Calculated properties

Calculations on Ti2GeC MAX phase with r²SCAN yield a mean atomic volume of 13.3 Å^3/atom.

With HSEsol, we obtain for InAs3O9 (space group P21/c) a mean atomic volume of 16.4 Å^3/atom.

With r²SCAN, we obtain for KLa6Hf10Se6S20 (space group C2/m) a mean atomic volume of 25.1 Å^3/atom.

As measured, ZrGe2 (Cmcm) has a volume of 17.78 Å³/atom (diffraction). Calculations on ZrGe2 (space group I41/amd) with r²SCAN yield a mean atomic volume of 18.2 Å^3/atom.

With HSEsol, we obtain for Al31BiSb16As16 (space group C2) (no spin) a mean atomic volume of 25.7 Å^3/atom.

With r²SCAN, we obtain for TaMo7PdAu3 (space group C2/m) a mean atomic volume of 16.2 Å^3/atom.

Calculations on LiMgMnIn12Ga2As16 (space group C2) with r2SCAN+rVV10 yield a mean atomic volume of 26.3 Å^3/atom.

Calculations on KScTeSe (space group R3m) with r2SCAN+rVV10 yield a mean atomic volume of 28.7 Å^3/atom.

With r2SCAN+rVV10, we obtain for HgZnGa2As2Se2 (space group Pm) a mean atomic volume of 23.9 Å^3/atom.

With r²SCAN, we obtain for Ti30W7N39 (space group P-31m) a mean atomic volume of 9.7 Å^3/atom.

Calculations on Cs2Ta2Te3S3 (space group C2) with r2SCAN+rVV10 yield a mean atomic volume of 32.5 Å^3/atom.

Calculations on Nb2In4Ga (space group P4/mbm) with r²SCAN yield a mean atomic volume of 20.7 Å^3/atom.

With r2SCAN+rVV10, we obtain for GaAl4As5 (space group P21) a mean atomic volume of 22.7 Å^3/atom.

With HSE, we obtain for TmAlO3 (space group Pnma) a mean atomic volume of 9.9 Å^3/atom.

Calculations on MgZnAs2 (space group C2/m) with r2SCAN+rVV10 yield a mean atomic volume of 19.8 Å^3/atom.

Calculations on double perovskite Ba2LuNbO6 with r²SCAN yield a mean atomic volume of 14.7 Å^3/atom.